DFT results

formula; space group; system; measured; theory; remark; result
Sc2SeSi; Cmcm, #63; -; -; PBEsol; -; volume 18.6 Å³/atom
FeRh4; R-3m, #166; -; -; PBEsol; -; magnetic moment 0.52 μB/atom
C4MoTi2Zr; C2/m, #12; -; -; PBEsol; without LO-TO splitting; highest zone-center phonon 706 cm-1
InN; P4_2/mnm, #136; -0.5% equibiaxial strain in (001); unstrained InN (P63mc): volume 15.39 Å³/atom (diffraction); PBEsol; -; volume 16.0 Å³/atom